Gd3ReO8 (P21/c): theory against experiment

Volume: calculated: r²SCAN 12.52 Å³/atom | expt.: 12.50 Å³/atom (diffraction)